Simulation summary

Crystal  Space group  System  Method  Remark  Mean atomic volume [Å³ per atom]  measured
LiHoSe2  R-3m  -  DFT-PBEsol  -  22.0  -
FePdAs  P-62m  -  MACE-MPA-0 (machine-learned potential)  not the ground state  14.5  -
NaScF4  P-6  -  PET-OMat-S (machine-learned potential)  -  11.0  NaScF4 (P31): volume 12.50 Å³/atom (293 K, diffraction)
ScAlO3 perovskite  -  -  DFT-PBEsol  -  9.3  volume 9.30 Å³/atom (diffraction)
In2GaP3  P3m1  -  DFT-PBE  -  24.5  -
Sn4CGe3  Amm2  -  DFT-PBEsol  -  25.1  -
GaSbI  P-3m1  -  PBE+D3(BJ)  -  28.9  -
La2AgInSb4  P-4m2  -  LAK  -  30.0  -
ScNbO4  P-4m2  -  PET-OMat-S+D3(BJ) (machine-learned potential)  -  10.7  -
Heusler MnRu2Ge  -  -  DFT (r2SCAN)  not the ground state  13.3  -
SnSiO3  Pm-3m  -  MACE-MPA-0 (machine-learned potential)  -  10.4  -
InAlAsSb  R3m  -  DFT (r2SCAN)  -  28.9  -
CoPt3Si8  Pmmm  -  DFT-PBE  -  15.4  -
GeSi3C3Sn  P3m1  under 9 GPa  DFT (LDA)  -  13.0  -
stishovite (SiO2)  P4_2/mnm  under 3 GPa  DFT-PBE  -  8.0  SiO2 (P42/mnm) at ambient pressure: volume 7.75 Å³/atom (diffraction)
MoWS4  P-6m2  -  PBE+D3(BJ)  -  17.3  -
GeSi2N4  Imma  -  MACE-MPA-0+D3(BJ) (machine-learned potential)  -  8.8  -
Al2AsSb  F-43m  -  DFT-PBEsol  -  26.0  -
Sc2Pt8GaSb  R3m  -  DFT-PBEsol  -  17.4  -
Cd3SeTe2  P3m1  -  DFT-PBE  -  34.0  -
PbSnTe2  Pmma  (001) in-plane biaxial strain of +0.5%  DFT (r2SCAN)  -  34.4  -
Al3PAs2  P3m1  -  WC  -  22.1  -
cubic BAs  F-43m  -  PET-OMAD-S (machine-learned potential)  -  13.6  volume 13.63 Å³/atom (diffraction)
CuPt-ordered InGaP2  R3m  (10-10) in-plane biaxial strain of -3.6%  GFN1-xTB (tight binding)  -  23.1  -
cubic SrTiO3  -  -  DFT-PBE  -  12.2  volume 11.91 Å³/atom (diffraction)
rock-salt AgBr  Fm-3m  -0.5% biaxial strain in the (111) plane  AM05  -  23.5  unstrained AgBr (Fm-3m): volume 24.04 Å³/atom (diffraction)
Co8Ge5Si3  R3  under 6 GPa  LAK  -  11.4  -
δ-NbN  -  under 5 GPa  PET-OMat-S (machine-learned potential)  -  10.9  NbN (Fm-3m) at ambient pressure: volume 10.47 Å³/atom (diffraction)
Ba2ZrSnO6  P4/mmm  under 5 GPa  rigid-ion Morse (force field)  -  14.0  -
ScHf2TaO8  I-4  (001) in-plane biaxial strain of +2%  PET-OMat-S (machine-learned potential)  -  11.5  -
AlB5P6  Amm2  -  r2SCAN+rVV10  -  17.5  -
SrCr3Fe4O12  Im-3  -  PBE+U  -  10.7  -